Calculated properties

MgSe<sub>2</sub>Zn (P3m1) | HSE06@PBE | calculated band gap: 2.64 eV
Te (C2) | rSCAN | calculated band gap: 0.32 eV; vs measured: Te (P3121): band gap = 0.33 eV
zinc-blende AlP (F-43m), (110) surface, 3.9 Å film | GGA-PBEsol | calculated band gap: 2.25 eV; vs measured: bulk AlP (zincblende, F-43m): band gap = 2.45 eV (298 K, indirect)
NaCl-type BaS, (110) face, 8.9 Å thick film | GGA-PBE | calculated band gap: 2.25 eV; vs measured: bulk BaS (rock salt, Fm-3m): band gap = 3.8 eV (indirect)